DFT results

1. ErCoIn5 (P4/mmm, No. 123), Pd-for-Co substitution, 1 in 4: DFT (PBEsol) largest spin moment on one atom 2.458 μB
2. 3R β-CuCNS (R3m), B substituting for C, 1 in 13: M06-2X largest spin moment on one atom 0.718 μB
3. Rb3Mn2Br7 (I4/mmm, No. 139): hybrid DFT (HSE06) (remark: not the ground state) largest spin moment on one atom 4.669 μB
4. epsilon-titanium(II) oxide, Cr-for-Ti substitution (3-fold site), 1 in 18: DFT (r2SCAN) (remark: doubtful: differences from other cells or methods may come from unequal k-meshes, smearings or other settings) largest spin moment on one atom 2.530 μB
5. (010)-oriented Ta2VO6 surface (C2/m, No. 12), 7.4 Å film: hybrid DFT (HSE06) largest spin moment on one atom 2.417 μB
6. Ba6Ni5O15 (R32, No. 155): PBEsol+U largest spin moment on one atom 1.682 μB
7. Co2Te2ClBr (Pmm2, No. 25), neutral Te on the Co site (next to 2 Br and 4 Te), 24-atom cell: DFT (LDA) largest spin moment on one atom 0.001 μB
8. VGaO3 (Cmcm): DFT (r2SCAN) (remark: not the ground state) largest spin moment on one atom 1.704 μB
9. Rb2CrH5 (P4/mmm): DFT (r2SCAN) (remark: not the ground state) largest spin moment on one atom 2.354 μB
10. MnZn3Te4 (P-42m): DFT (PBEsol) largest spin moment on one atom 4.200 μB
11. CrOCl, sheet: DFT (PBEsol) largest spin moment on one atom 2.832 μB
12. KUF6 (R-3, No. 148): PBEsol+SOC largest spin moment on one atom 0.840 μB, largest orbital moment on one atom, in size 0.967 μB
13. La2NiO4 (Cmce): vdW-DF2 (remark: doubtful: the moment doesn't fit the electron count, so bands are partly filled on this k-mesh) largest spin moment on one atom 1.151 μB; vs measured: ordered moment = 1.7 μB (for Ni, roughly, by neutron diffraction)
14. SrAcFeO4 (I4mm): hybrid DFT (HSE06) largest spin moment on one atom 4.112 μB
15. huntite-type TbAl3B4O12: mBEEF largest spin moment on one atom 5.818 μB
16. CeTeCl, (001) film, about 8 Å thick: HSE12s largest spin moment on one atom 0.992 μB